formula, symmetry, method, atomic volume [Å³ per atom], expt.
Y3Ag2Si3, "Cmcm, #63", DFT (r2SCAN), 20.5, -
Ca5Cu2Rh2O12, "P1, #1", DFT (r2SCAN), 12.6, -
ordered CaMg0.5Zn1.5, "P63/mmc, #194", DFT (r2SCAN), 21.5, -
NaNp2S3, "Immm, #71", DFT (r2SCAN), 23.3, -
Pd6CuGa5, P2/m, DFT (r2SCAN), 14.2, -
FeInO3, R-3, r2SCAN+U, 11.5, "FeInO3 (P63/mmc): volume 11.67 Å³/atom (296 K, diffraction)"
UBr2F2, C2/m, r2SCAN+rVV10, 26.2, -
Pb4SBr6, "Cm, #8", r2SCAN+rVV10, 30.5, -
C12H9ClN2O2Ru, P-1, r2SCAN+rVV10, 11.0, -
VZn15, "P-6m2, #187", DFT (r2SCAN), 14.2, -
IrInGe, "Pnma, #62", DFT (r2SCAN), 17.4, -
Nb2Fe3Pt, "P63/mmc, #194", DFT (r2SCAN), 14.5, -